First-principles data

| formula | symmetry | method | remark | energy of formation [eV/atom] | lab value |
|---|---|---|---|---|---|
| ordered Cd₀.₅Hg₀.₅S₀.₅Se₀.₅ | No. 156 | r²SCAN+D3(BJ) | - | -0.51 | - |
| ordered Cd₀.₅Zn₀.₅S₀.₅Se₀.₅ | No. 156 | r²SCAN+D3(BJ) | - | -0.80 | - |
| CaSn2Ge2 | P-3m1 | DFT-r2SCAN | - | -0.19 | - |
| Zr₂HfCN₂ | No. 107 | MACE-MPA-0 (machine-learned potential) | - | -1.55 | - |
| pyrite-type palladium diarsenide | - | rSCAN | doubtful: it includes the strain energy of another functional's geometry | -0.34 | - |
| Ag₂CoTi | No. 99 | PET-OMat-S (machine-learned potential) | - | -0.04 | - |
| Cd₃Pd₂ | No. 164 | DFT-PBEsol | - | -0.27 | - |
| titanium dioxide-II | - | MACE-MPA-0 (machine-learned potential) | - | -3.17 | TiO2 (phase not stated): formation enthalpy -909 kJ/mol (298 K) |
| LaIn3 | Pm-3m | DFT-PBEsol | - | -0.53 | formation enthalpy -209 kJ/mol (AuCu3 type, 298 K, calorimetry) |
| RbN3 | R-3m | SevenNet-l3i5+D3(BJ) (machine-learned potential) | - | -0.27 | RbN3 (I4/mcm): formation enthalpy -0.2929 kJ/mol, or -0.0007589 eV/atom (thermochemical measurement) |
| AlGa₂As₂Sb | No. 119 | MACE-MPA-0 (machine-learned potential) | - | -0.31 | - |
| ordered NiGe₀.₅Si₀.₅ | No. 25 | DFT-PBE | doubtful: it includes the strain energy of another functional's geometry | -0.28 | - |
| TiHf₂C₂N | No. 156 | DFT-r2SCAN | - | -1.39 | - |
| Nb2AlC MAX phase | P63/mmc | DFT-r2SCAN | - | -0.63 | - |
| NiAs-type magnesium selenide | No. 194 | PET-OMAD-S (machine-learned potential) | - | -1.26 | MgSe (Fm-3m): formation enthalpy -293 kJ/mol (powder, tabulated experimental enthalpy) |
| Zn₅Ca | No. 191 | PET-OMat-S (machine-learned potential) | - | -0.22 | formation enthalpy -33 kcal/mol, or -0.239 eV/atom (hexagonal, 298 K) |
| Sn₂NiPd | No. 164 | DFT-r2SCAN | - | -0.35 | - |
| hexagonal titanium diboride | - | DFT (LDA) | doubtful: it includes the strain energy of another functional's geometry | -1.18 | formation enthalpy -70 kcal/mol, or -1.01 eV/atom (hexagonal) |
| Hf₂CN | No. 164 | DFT-PBE | - | -1.22 | - |
| Al₂Ru | No. 139 | DFT-PBEsol | - | -0.66 | - |
| delafossite copper scandium oxide | No. 166 | DFT (LDA) | doubtful: it includes the strain energy of another functional's geometry | -2.62 | - |
| GaInScN₃ | No. 156 | PET-OMAD-S (machine-learned potential) | - | -0.66 | - |
| vacancy-ordered double perovskite Rb2SnCl6 | Fm-3m | DFT-r2SCAN | - | -1.74 | formation enthalpy -1529 kJ/mol, or -1.761 eV/atom (single crystal, 298 K) |
| Ru₆YLaB₄ | No. 191 | DFT-PBEsol | - | -0.44 | - |